Simulation summary

r2SCAN predicts that Na2BeSiO4 (I-4) has a V/N of 10.5 Å3/atom. In the lab, Na2BeSiO4 (Pca21) shows a volume of 10.51 Å³/atom (diffraction).

HSE06+D3 gives Ba4SbTe2F7 (P3m1, no. 156) a V/N of 23.4 Å3/atom.